Simulation summary

DFT-HSE06 gives TmMn2Ge2 (I4/mmm) (+3% biaxial strain in the (110) plane, other dimensions held) a calculated bandgap of 0.0 eV.

DFT-r2SCAN gives Cu<sub>2</sub>GaAlS<sub>4</sub> (Ama2) a formation energy from the elements of -0.8 eV/atom.

DFT-r2SCAN gives LaCoSiP (P4/nmm) a magnetic moment of 0.1 μB per atom.

r2SCAN+SOC gives LuPdAl (Pnma) (+3% uniaxial deformation along [001]) a D(E) averaged from about 0.4 eV below to about 0.4 eV above E<sub>F</sub> of 0.434 states/eV per atom.

r2SCAN+D3(BJ) predicts that VSb<sub>3</sub>Te<sub>8</sub> (R-3m) has a ρ of 6.362 g/cm3, an avg. NN distance r<sub>NN</sub> of 2.839 Å, a lattice constant a of 8.218 Å, a c lattice constant of 19.24 Å and an average nearest-neighbor distance at the 3-coordinate Te site of 2.919 Å.

HSEsol predicts that a 2D form of Ag<sub>2</sub>BrI (remark: doubtful) has an electron affinity of 4.1 eV.

MACE-MPA-0 (machine-learned potential) gives Ca<sub>2</sub>NiAu<sub>3</sub>Ga<sub>4</sub> (P-4m2) an elastic stiffness constant C<sub>11</sub> of 82.06 GPa, an elastic stiffness constant C<sub>12</sub> of 41.64 GPa, an elastic stiffness constant C<sub>13</sub> of 66.03 GPa, an elastic stiffness constant C<sub>33</sub> of 91.28 GPa and an elastic stiffness constant C<sub>44</sub> of -49.86 GPa.

DFT-r2SCAN gives PbB<sub>2</sub>Se<sub>4</sub> (I422) a harmonic average of the effective mass of holes over crystal directions of 0.453 m0.

DFT (LDA) gives CdPbPSb (I2<sub>1</sub>2<sub>1</sub>2<sub>1</sub>) (remark: doubtful: it includes the strain energy of another functional's geometry) a formation energy from the elements of 0.2 eV/atom.

CHGNet 0.3.0 (machine-learned potential) gives Na<sub>3</sub>CrO<sub>4</sub> (I-42m) a V/N of 14 Å³/atom.

DFT-r2SCAN predicts that Cs<sub>3</sub>MoO<sub>3</sub>H<sub>3</sub> (R3) (+2% uniaxial deformation along [1-100]) (remark: doubtful: the cell's symmetry or starting geometry may have kept it from a lower structure) has a ΔE vs. the undeformed cell of 0.985 meV/atom and a uniaxial stress σ (positive in tension) of 0.565 GPa.

PET-OMat-S (machine-learned potential) predicts that C40 titanium disilicide (+1.5% uniaxial deformation along [1-100]) has a ΔE vs. the undeformed cell of 2.351 meV/atom and a uniaxial stress σ (positive in tension) of 3.515 GPa.

DFT-HSE06 gives FeSi<sub>2</sub> (iron disilicide) (Cmce) (ε<sub>biax</sub> = -3% in the (010) plane, all other strains zero) a calculated bandgap of 1.8 eV. When unstrained FeSi2 (β, orthorhombic, Cmce) is measured, the band gap is 0.87 eV (298 K, direct).

DFT-r2SCAN predicts that AuAgF<sub>6</sub> (R-3) has a lattice constant a of 5.458 Å, a c lattice constant of 14.84 Å, a ρ of 5.450 g/cm3 and an avg. NN distance r<sub>NN</sub> of 1.998 Å. In experiments on AuAgF6 (R-3), a = 5.283, c = 15.053 Å.

DFT-HSE06 gives Lu<sub>3</sub>ZrAs<sub>4</sub> (Cmmm) (using the Y<sub>3</sub>ZrAs<sub>4</sub> cell parameters) a calculated bandgap of 0.0 eV.

PET-OMat-S (machine-learned potential) gives Ru3Pt2NiAl2 (P4/mmm) a formation energy from the elements of -0.2 eV/atom.

SevenNet-l3i5+D3(BJ) (machine-learned potential) predicts that H2AlCl5 (P1) has an arithmetic mean of the Voigt and Reuss shear moduli of 4.19 GPa, a VRH-averaged elastic modulus E of 10.30 GPa and a Hill-averaged Poisson ratio of 0.229.

LAK predicts that Fe<sub>2</sub>VCSn (P4/mmm) (remark: not the ground state; doubtful: it includes the strain energy of another functional's geometry) has a formation energy from the elements of 0.1 eV/atom.

EAM (force field) gives γ′-trinickel aluminide ((001) plane strained biaxially by -2%) a V/N of 11 Å³/atom.

TASK predicts that Ga5Al3Se5S3 (P3m1) has a harmonic average of the effective mass of holes over crystal directions of 0.914 m0.

DFT-HSE06 gives La<sub>2</sub>YNi<sub>9</sub> (R-3m) (+3.38% shear, axes [0001] and [1-100]) a D(E) averaged from about 0.4 eV below to about 0.4 eV above E<sub>F</sub> of 0.499 states/eV per atom.

MACE-MPA-0 (machine-learned potential) predicts that ScMnAl (Imma) has a V/N of 17 Å³/atom.

DFT-r2SCAN gives TaAg (Cmme) a D(E) averaged from about 0.2 eV below to about 0.2 eV above E<sub>F</sub> of 0.682 states/eV per atom, a mean magnitude of the group velocity on the Fermi surface of 4.684 10⁵ m/s, an arithmetic mean of the Voigt and Reuss shear moduli of 42.46 GPa, a VRH-averaged elastic modulus E of 116.2 GPa, a Hill-averaged Poisson ratio of 0.369 and an aggregate compressional wave velocity V<sub>P</sub> of 3.872 km/s.

LAK gives HfBi (P63/mmc) a D(E) averaged from about 0.2 eV below to about 0.2 eV above E<sub>F</sub> of 0.566 states/eV per atom.

r2SCAN+D3(BJ) predicts that ZrI<sub>2</sub> (zirconium diiodide) (R-3) has a D(E) averaged from about 0.4 eV below to about 0.4 eV above E<sub>F</sub> of 0.683 states/eV per atom and an E − E(R3m) of 63.27 meV/atom.

r2SCAN+SOC predicts that Pd<sub>4</sub>Ag<sub>3</sub>Al (I4/mmm) has a V/N of 16 Å³/atom.

DFT-PBEsol predicts that CaHgPH (P6<sub>3</sub>mc) has a calculated lowest direct bandgap of 0.861 eV.

DFT-HSE06 gives Ge<sub>2</sub>BiNbO<sub>6</sub> (R3) a calculated bandgap of 2.6 eV.

DFT-PBEsol gives CoPtAs (F-43m) a formation energy from the elements of -0.1 eV/atom.

DD-r2SCANH predicts that Sc2GeO5 (C2/c) (+2% uniaxial strain along [010]) has a calculated bandgap of 7.4 eV.

DFT-r2SCAN predicts that Ti<sub>2</sub>ZrCo<sub>3</sub> (P4/mmm) (using the Hf<sub>2</sub>ZrCo<sub>3</sub> cell parameters) (remark: doubtful) has a magnetic moment of 0.5 μB per atom.

DFT-PBEsol gives CsRbIrCl<sub>4</sub>Br<sub>2</sub> (I-4m2) ((001) plane strained biaxially by +2.4%) a spin polarisation near the Fermi level of -62.86 %, a maximum spin magnetic moment on a single atom of 0.518 μ_B, a ΔE vs. the undeformed cell of 1.735 meV/atom and an average of the two in-plane principal stresses (tension taken as positive) of 0.377 GPa.